DFT results

tetragonal strontium titanium trioxide by r²SCAN → computed bandgap energy 2.3 eV; vs experiment: band gap 3.26 eV (perovskite, single crystal, 3 K, optical absorption)
SrCaPCl in P4/mmm, (110) surface, 12.1 Å film by r²SCAN → computed bandgap energy 1.0 eV
ZrTi5N6 (100) surface in No. 12, film thickness 19.2 Å by vdW-DF-C09 → computed bandgap energy 0.0 eV
titanium orthosilicate (TiSiO4) in No. 31, (010)-oriented surface, film thickness 9.0 Å by HSEsol → computed bandgap energy 4.5 eV
Cd2ZnSeTe2 (010) surface in No. 44, film thickness 10.9 Å by PBE0@PBE → computed bandgap energy 2.6 eV
CsReN2F2 (001) surface in No. 15, film thickness 12.2 Å by GGA-PBE → computed bandgap energy 1.7 eV
zinc-blende cadmium(II) selenide by GGA-PBE → computed bandgap energy 0.5 eV; vs experiment: band gap 1.7 eV (sphalerite, 300 K, direct)
gamma-SnF2 in P41212 by HSE06@PBE → computed bandgap energy 4.0 eV
calcite-type cadmium(II) carbonate by HSE06@PBE → computed bandgap energy 4.4 eV
TiCoNiSi2 (100) surface in No. 119, film thickness 5.4 Å by GGA-PBE → computed bandgap energy 0.0 eV
wurtzite zinc monoselenide by HSE06 → computed bandgap energy 2.3 eV; vs experiment: band gap 2.8 eV (wurtzite)
Cu2InAlO4 (10-10) surface in No. 164, film thickness 10.8 Å by PBE+U+D3(BJ) → computed bandgap energy 0.6 eV
hafnium zirconate (HfZrO4) in No. 4, (001)-oriented surface, film thickness 15.6 Å by WC → computed bandgap energy 3.4 eV
orthorhombic BaF2 in Pnma, (010) surface, 4.1 Å film by GGA-PBE → computed bandgap energy 6.2 eV; vs experiment: bulk BaF2 (Fm-3m): band gap 10.6 eV
alpha-quartz germanium(IV) oxide by LDA → computed bandgap energy 3.5 eV; vs experiment: band gap 6.6 eV (hexagonal, quartz type)
cadmium(II) telluride (CdTe) by WC → computed bandgap energy 0.5 eV; vs experiment: band gap 1.5 eV (bulk)
indium tribromide (InBr3) in No. 12 by HSE06@PBE → computed bandgap energy 3.6 eV
AlIn2NP2 in Pm by PBE0 → computed bandgap energy 1.2 eV
MgZnO2 in Pmmn by revPBE+D3(BJ) → computed bandgap energy 2.4 eV; vs experiment: Mg0.5Zn0.5O (alloy): band gap 4.5 eV (film, metastable solid solution)
NiCu3 in No. 12 by GGA-PBEsol → computed bandgap energy 0.0 eV; vs experiment: Cu0.75Ni0.25 (alloy, Fm-3m): band gap 0 eV (metallic, no gap)
cubic calcium titanium trioxide by GW (G0W0@PBE) → computed bandgap energy 3.5 eV; vs experiment: CaTiO3 (Pnma): band gap 3.4 eV (n-type)
InGa5N6 in No. 157 by GGA-PBE → computed bandgap energy 1.5 eV
CdHgTe2 (11-20) surface in No. 156, film thickness 6.9 Å by r²SCAN → computed bandgap energy 1.7 eV
InGa4As4Sb (11-20) surface in No. 160, film thickness 6.2 Å by HSEsol → computed bandgap energy 0.7 eV